Calculated properties

YCoIn5 [P4/mmm], +1.6% uniaxial strain along [001] / r²SCAN / a-axis lattice constant 4.530 Å / lattice parameter c 7.574 Å / D_calc 7.712 g/cm^3 / average nearest-neighbor distance ⟨dNN⟩ 2.836 Å / min. Y–1NN distance 3.204 Å / d_max from Y to its first coordination shell 3.256 Å; vs experiment: unstrained YCoIn5 (P4/mmm): a = 4.551, c = 7.433 Å
Zn2HgTe3 [P1], -1.2% uniaxial strain along [001] / r2SCANh / calculated E_gap 0.98 eV
CsRbBr2Cl4 [R-3m] / GGA-PBEsol / calculated E_gap 2.29 eV
KYbSe2 [P6_3/mmc] / PET-OMat-S (machine-learned potential) / cell volume per atom 28.7 Å^3/atom; vs experiment: KYbSe2 (R-3m): volume = 27.68 Å³/atom (293 K, diffraction)
Y4NO3 [Pm-3m] / r²SCAN / D_calc 6.204 g/cm^3 / average nearest-neighbor distance ⟨dNN⟩ 2.409 Å / a-axis lattice constant 4.817 Å / average nearest-neighbor distance at the 6-coordinate Y site 2.409 Å
C2H4O2SSe [Pc], at 1.5 GPa / TM / hole effective mass (harmonic mean over directions) 1.425 m_0
Ti4Mo [I4/m] / r2SCAN-L / density of electronic states g(E) within roughly 0.2 eV on either side of the Fermi level 1.586 states/eV per atom
Mn3Ni [I4/mmm] / PET-OMat-S (machine-learned potential) / heat of formation -0.05 eV atom⁻¹